Simulation summary

RbI in P6₃/mmc, hexagonal, at 1 GPa; PET-MAD-S 1.6 (machine-learned potential); Hill shear modulus: 5.72 GPa; aggregate Young's modulus Y (VRH): 15.25 GPa; stiffness matrix element C11: 17.97 GPa; stiffness matrix element C12: 12.99 GPa; stiffness matrix element C13: 12.78 GPa; stiffness matrix element C33: 26.42 GPa; vs measured: RbI (Fm-3m) at ambient pressure: shear modulus = 5 GPa, Young's modulus = 13 GPa (polycrystal, 298 K)
Cd₂MgZnSe₄ in P222₁, orthorhombic; MACE-MPA-0 (machine-learned potential); Hill shear modulus: 16.56 GPa; aggregate Young's modulus Y (VRH): 44.15 GPa
L12 Ag₃In; PET-OMAD-S (machine-learned potential); Hill shear modulus: 21.00 GPa; aggregate Young's modulus Y (VRH): 58.62 GPa; total-energy difference E − E_P6̄m2: -87.45 meV atom⁻¹; νH: 0.396; longitudinal sound speed in the polycrystalline material: 3.448 km s⁻¹; transverse wave speed cT in a polycrystalline solid: 1.431 km s⁻¹; vs measured: Ag3In (alloy, P63/mmc): Young's modulus = 82.3 GPa (303 K, nanoindentation)
t-Se; optB88-vdW (remark: doubtful: it relaxed to a cell whose proportions differ from the given one's by over 8%); Hill shear modulus: 17.92 GPa; aggregate Young's modulus Y (VRH): 45.05 GPa; stiffness matrix element C11: 40.40 GPa; stiffness matrix element C12: 13.33 GPa; stiffness matrix element C13: 29.42 GPa; vs measured: shear modulus = 6.6 GPa (trigonal gray, polycrystal), Young's modulus = 23.4 GPa (trigonal, isotropic value calculated from elastic data), C11 = 19.8 GPa (single crystal), C12 = 6.6 GPa (single crystal), C13 = 26.2 GPa (hexagonal, single crystal, 300 K)
CoNi3Ge2Si2 in Pm; PET-OMat-S (machine-learned potential); Hill shear modulus: 64.53 GPa; aggregate Young's modulus Y (VRH): 170.3 GPa; νH: 0.319; longitudinal sound speed in the polycrystalline material: 5.851 km s⁻¹; transverse wave speed cT in a polycrystalline solid: 3.015 km s⁻¹; Debye temperature from elastic constants: 430.1 K
Sn₃Se₂Te in P3̄m1, trigonal; PBE; Hill shear modulus: 28.07 GPa; aggregate Young's modulus Y (VRH): 69.86 GPa; stiffness matrix element C11: 81.14 GPa; stiffness matrix element C12: 22.44 GPa; stiffness matrix element C13: 33.74 GPa; stiffness matrix element C33: 68.10 GPa
wurtzite InAs in P6₃mc, hexagonal; GFN1-xTB (tight binding); Hill shear modulus: 14.69 GPa; aggregate Young's modulus Y (VRH): 40.35 GPa; stiffness matrix element C11: 73.52 GPa; stiffness matrix element C12: 44.42 GPa; stiffness matrix element C13: 37.97 GPa; stiffness matrix element C33: 90.98 GPa; vs measured: InAs (F-43m): shear modulus = 28 GPa, Young's modulus = 74 GPa
Sc₂InAlN₄ in P4/mmm, tetragonal, keeping the Sc₂GaAlN₄ lattice; PET-OMAD-S (machine-learned potential); Hill shear modulus: 152.2 GPa; aggregate Young's modulus Y (VRH): 379.0 GPa; stiffness matrix element C11: 502.7 GPa; stiffness matrix element C12: 158.3 GPa; stiffness matrix element C13: 127.8 GPa; stiffness matrix element C33: 409.9 GPa
Gd₂O₃ in P4̄m2, tetragonal; r2SCAN; Hill shear modulus: 46.39 GPa; aggregate Young's modulus Y (VRH): 122.4 GPa; stiffness matrix element C11: 191.2 GPa; stiffness matrix element C12: 99.04 GPa; stiffness matrix element C13: 58.23 GPa; stiffness matrix element C33: 201.6 GPa; vs measured: Gd2O3 (C2/m): shear modulus = 58.8 GPa (polycrystal, room-temperature moduli extrapolated linearly to zero porosity), Young's modulus = 157 GPa (powder, sonic resonance)
BaSrTi₂O₆ in P4/mmm, tetragonal; PBEsol; Hill shear modulus: 115.2 GPa; aggregate Young's modulus Y (VRH): 285.5 GPa; stiffness matrix element C11: 340.2 GPa; stiffness matrix element C12: 99.76 GPa; stiffness matrix element C13: 106.8 GPa
MgCdHgS₃ in P3m1, trigonal; PET-MAD-S 1.6 (machine-learned potential); Hill shear modulus: 15.58 GPa; aggregate Young's modulus Y (VRH): 42.87 GPa; stiffness matrix element C11: 83.47 GPa; stiffness matrix element C12: 47.63 GPa; stiffness matrix element C13: 41.18 GPa; stiffness matrix element C33: 89.30 GPa
Ga₂PAs in R3m, rhombohedral; SevenNet-0 (machine-learned potential); Hill shear modulus: 28.47 GPa; aggregate Young's modulus Y (VRH): 74.61 GPa; stiffness matrix element C11: 104.9 GPa; stiffness matrix element C12: 46.82 GPa; stiffness matrix element C13: 43.15 GPa; stiffness matrix element C33: 114.5 GPa